Q: What does DFT-PBE give for tungsten replacing tantalum in titanium tantalum niobium carbide (TiTaNbC3) (space group I4mm) (1 in 5)?
A: The mean density of states in a window of roughly ±0.4 eV centred on EF is 0.318 states/eV per atom.

Q: What does DFT-PBE give for sulfur replacing nitrogen in molybdenum mononitride (space group P6_3/mmc) (1 in 16)?
A: The mean density of states in a window of roughly ±0.4 eV centred on EF is 0.448 states/eV per atom.

Q: What does DFT-PBEsol give for germanium replacing silicon (site 2 of 2) in ordered Nb0.5Ta0.5TiSi2 (space group Pmmm) (1 in 16)?
A: The mean density of states in a window of roughly ±0.4 eV centred on EF is 0.511 states/eV per atom.

Q: What does DFT (r2SCAN) give for magnesium replacing copper in copper gallium disulfide (space group Cm) (under -1% of biaxial strain in the (10-10) plane, 25% Mg)?
A: The mean density of states in a window of roughly ±0.4 eV centred on EF is 0.184 states/eV per atom.

Task: estimate the DFT-PBE result for a sheet of WMoTe4.
Answer: mean density of states in a window of roughly ±0.4 eV centred on EF 0.261 states/eV per atom

Q: What does DFT (r2SCAN) give for lanthanum chromium germanide (LaCrGe3) (space group P6_3/mmc)?
A: The mean density of states in a window of roughly ±0.4 eV centred on EF is 0.367 states/eV per atom, the spin polarisation near the Fermi level is 20.15 % and the largest local spin magnetic moment μ_spin is 2.823 μB.
As measured, LaCrGe3 (P63/mmc) has an ordered moment of 1.4 μB (hexagonal perovskite, for Cr, 5 K, neutron powder diffraction).

Q: What does AM05 give for rock-salt zirconium mononitride?
A: The mean density of states in a window of roughly ±0.4 eV centred on EF is 0.318 states/eV per atom.

Q: What does PBE+D3(BJ) give for Ta2WMoS8 (space group Pmm2)?
A: The mean density of states in a window of roughly ±0.4 eV centred on EF is 0.418 states/eV per atom.

Q: What does DFT (r2SCAN) give for cobalt nickel silicide (Co2NiSi6) (space group P-3m1)?
A: The mean density of states in a window of roughly ±0.4 eV centred on EF is 0.211 states/eV per atom.

Q: What does DFT (r2SCAN) give for carbon replacing nitrogen (next to 3 Hf and 3 Zr) in hafnium zirconium nitride (HfZr2N3) (space group P-3m1) (1 in 12)?
A: The mean density of states in a window of roughly ±0.4 eV centred on EF is 0.293 states/eV per atom.

Q: What does DFT-PBE give for D0c Pt3Al?
A: The mean density of states in a window of roughly ±0.4 eV centred on EF is 0.524 states/eV per atom.

Task: estimate the PBE+D3 result for ordered Sn0.5Ge0.25Si0.25 (space group P3m1).
Answer: mean density of states in a window of roughly ±0.4 eV centred on EF 0.128 states/eV per atom